Calculated properties

1. CePt2O4 (space group I41/a): r2SCAN+U (remark: the magnetic order is undecided) highest magnetic moment on any atom 0.61 μB, saturation magnetic polarisation J_s 0.07 T, Fermi-level spin polarization magnitude 85 %, energy gain of the FM state over the most stable alternative spin configuration 1 meV per magnetic atom
2. NaCuTe (space group P63/mmc): DFT (r2SCAN) V/N 23.9 A^3/atom [experimental value: NaCuTe (P4/nmm): volume = 22.73 Å³/atom (diffraction)]
3. Ta2Ni3Pd3 (space group P21/m): DFT (r2SCAN) bulk elastic modulus 234 GPa
4. Ge(CN2)2 (space group P-4n2), (102) face: DFT (r2SCAN) surface energy per unit area 0.33 J m-2
5. Ba2WRe2O12 (space group C2/c): DFT (r2SCAN) net magnetization 0.00 Bohr magnetons per atom
6. Mg3(SO4)2(SeO4) (space group I41/amd), (101) surface: DFT (r2SCAN) surface energy per unit area 0.44 J m-2
7. CuMgSiPN4 (space group I-4): DFT (r2SCAN) E_form -0.86 eV per atom
8. BaMnO2 (space group P3121), (11-21) face: r2SCAN+U (remark: may be polar) surface energy per unit area 0.91 J m-2